DFT results

Calculations on Cu2ZnSnS4 [I-4] (+2.25% shear strain between [100] and [001]) with DFT-PBE yield a strain energy of 1.332 meV/atom and a shear stress of 0.935 GPa. Calculations on ordered In<sub>0.5</sub>Ga<sub>0.5</sub>Se<sub>0.5</sub>Te<sub>0.5</sub> [P4<sub>2</sub>/mcm, no. 132] with DFT (LDA) (remark: doubtful: it includes the strain energy of another functional's geometry) yield a ΔE relative to the Ima2 configuration of 1.627 meV/atom. With DFT-PBEsol, we obtain for AgAlPt3O8 [R3m] an effective mass of electrons of 1.08 m0. Calculations on ordered In<sub>0.5</sub>Ga<sub>0.5</sub>AlO<sub>3</sub> [R3, no. 146] with MACE-MPA-0 (machine-learned potential) yield an atomic volume of 10 Å³/atom. With DFT-r2SCAN, we obtain for a sheet of BiSbSeTe2 (+4.5% uniaxial strain in its plane, at right angles to a shortest lattice vector) an effective mass of electrons of 0.11 m0. With PBE0@PBE, we obtain for InPS4 [I-4] (+3% uniaxial strain along [001]) a calculated energy gap of 4.1 eV. In the lab, unstrained InPS4 (I-4) shows a band gap of 3.44 eV. Calculations on KScNb2O6 [P4/mmm] with MACE-MPA-0 (machine-learned potential) yield an atomic volume of 13 Å³/atom. With DFT-PBEsol, we obtain for I<sub>4</sub>SbTl [Cmmm, no. 65] a calculated energy gap of 0.5 eV. With GW (G0W0@PBE), we obtain for La2SSe2 [P-6m2] (-1.5% biaxial strain in the (10-10) plane, other dimensions held) a calculated energy gap of 1.9 eV. With DFT-PBE, we obtain for 14H-CSi [P3m1, no. 156] (+3% equibiaxial strain in (0001), other strain components zero) a calculated energy gap of 1.7 eV. Experiment gives unstrained CSi (6H, P63mc) a band gap of 3.02 eV (0 K, indirect). Calculations on 1T-Se<sub>2</sub>Ti [P-3m1, no. 164] (P = 2 GPa) with DFT (LDA) yield an atomic volume of 19 Å³/atom. When Se2Ti (P-3m1) at ambient pressure is measured, the volume is 21.60 Å³/atom (diffraction). With DFT-PBEsol, we obtain for Co3Sn2S2 [R-3m] (-1% biaxial strain in the (11-20) plane) a strain component in the direction normal to (11-20) of 0.834 %.